DFT results

Formula	Space group	Case	experiment	Method	Remark	Result
Sr2AuP	R3m	using the Ba2AuP cell parameters	-	r²SCAN	-	average nearest-neighbor distance ⟨d_NN⟩ 3.216 Å; mean distance between the strontium site and the 6 closest atoms 3.347 Å
MgHfIrZn	F-43m	-	-	HSE	-	lowest q = 0 optical phonon frequency ν_opt (minus sign if imaginary) 98.50 1/cm
MoZnAl2	I-4m2	-	-	r²SCAN	-	lowest q = 0 optical phonon frequency ν_opt (minus sign if imaginary) 152.8 1/cm
rhombohedral ZnIn2S4	-	+1% biaxial strain parallel to (0001)	unstrained ZnIn2S4 (R3m): band gap = 2.86 eV (single crystal, optical absorption at room temperature)	DD-RSH-CAM	-	computed electronic band gap 1.51 eV
Ti2Sn2TeS3Se4	P1	-	-	MACE-MPA-0 (machine-learned potential)	-	E_form -0.57 eV per atom
MgSc2Pt2	Immm	-	-	AM05	-	mean atomic volume 18.5 Å3/atom
MgNiCuZn	F-43m	at a pressure of 2.5 GPa	-	DFT-LDA	without LO-TO splitting	maximum zone-center phonon frequency (no LO-TO splitting) 350 1/cm
BaSr3H4As4	Imm2	-	-	GGA-PBEsol	-	mean atomic volume 23.6 Å3/atom
MgCd2InPd6Si2	R3m	-	-	HSE03	-	electronic density of states near the Fermi level (within about 0.4 eV) 0.305 states/eV per atom
CsSrH2F	P4/mmm	at 1 GPa	-	r²SCAN	without LO-TO splitting	maximum zone-center phonon frequency (no LO-TO splitting) 1121 1/cm
PbSnTe2	R3m	-2.4% uniaxial strain along [1-100]	-	DFT-LDA	-	strain energy 2.331 meV per atom; uniaxial stress (tension positive) -0.931 GPa
Rb2RuO2Cl4	I4/mmm	-	-	DD-RSH-CAM	-	computed direct gap E_g,dir 5.258 eV
LaAg4	I4/mmm	-	-	GGA-PBEsol	-	computed electronic band gap 0.00 eV
Pt4Ni	C2/m	-	-	optPBE-vdW	-	magnetization M 0.30 μ_B/atom
TaTi3Si8	C222	-	-	r²SCAN	-	average distance from Ta to its 10 nearest neighbors 2.693 Å
RbBeAs	P-6m2	-	-	GGA-PBEsol	-	E_form -0.34 eV per atom
Cs2H2SeS	Pm	-	-	HISS+SOC	doubtful: it includes the strain energy of another functional's geometry	mixing enthalpy with respect to P21/m CsHS and P21/m CsHSe 2.894 meV per atom
Na2MgZrSe4	P2/m	+0.5% biaxial strain parallel to (010)	-	r²SCAN	-	mean atomic volume 23.2 Å3/atom
ordered Sc0.875In0.125N	P4/mmm	-	-	PBE0	-	computed direct gap E_g,dir 1.746 eV
Ru2RhAl3	Cmmm	-	-	HSE	doubtful: it includes the strain energy of another functional's geometry	E_form -1.05 eV per atom
ZrAl2Ga	I4/mmm	on the lattice of ZrAl2Si	-	DFT-LDA	-	electronic density of states near the Fermi level (within about 0.2 eV) 0.288 states/eV per atom; Fermi velocity averaged over the Fermi surface 6.952 10⁵ m/s
Fe2PtPd	Cmmm	-	-	BLYP	-	computed electronic band gap 0.00 eV
InAl5As3Sb3	P3m1	-	-	GGA-PBEsol	-	mean atomic volume 26.8 Å3/atom
NbVP	P-62m	-	-	GGA-PBEsol	-	C33 353.2 GPa; C44 154.3 GPa; polycrystalline Poisson's ratio ν (Hill average) 0.274; speed of sound (longitudinal, polycrystalline) 7.504 km s⁻¹; transverse wave speed c_T in a polycrystalline solid 4.190 km s⁻¹; Debye characteristic temperature from elastic data 581.7 K
InPO2S2	P1	using the GaPO2S2 cell parameters	-	HSE	-	computed electronic band gap 3.63 eV
ilmenite-type ZnSnO3	-	-	optical gap = 3.7 eV (at an unstated temperature, by optical absorption)	GW (G₀W₀@HSE06)	-	computed electronic band gap 3.90 eV
KInS2	R-3m	-	-	WC	-	E_form -1.05 eV per atom
GeO2	C2/c	-	GeO2 (P42/mnm): static permittivity = 14.5 (single crystal, in the basal plane, infrared reflectance)	GGA-PBEsol	-	ε(0) 6.6
ordered Cs2S0.5Se0.5	R-3m	-	-	GGA-PBEsol	-	reciprocal of the direction-averaged inverse hole effective mass 1.926 mₑ; Voigt–Reuss–Hill shear modulus 5.75 GPa; Young's modulus (Voigt–Reuss–Hill average) 15.26 GPa; C11 21.75 GPa; C12 10.64 GPa
Zr2Ir3Cd2	R-3m	+2.4% [1-100] uniaxial strain	-	GGA-PBEsol	without LO-TO splitting	maximum zone-center phonon frequency (no LO-TO splitting) 201 1/cm
CN	Pnnm	+1% uniaxial strain along [010]	-	B3LYP	-	computed electronic band gap 5.74 eV
InScAl3N5	R3m	-	-	DFT-LDA	-	CBM effective mass 0.31 mₑ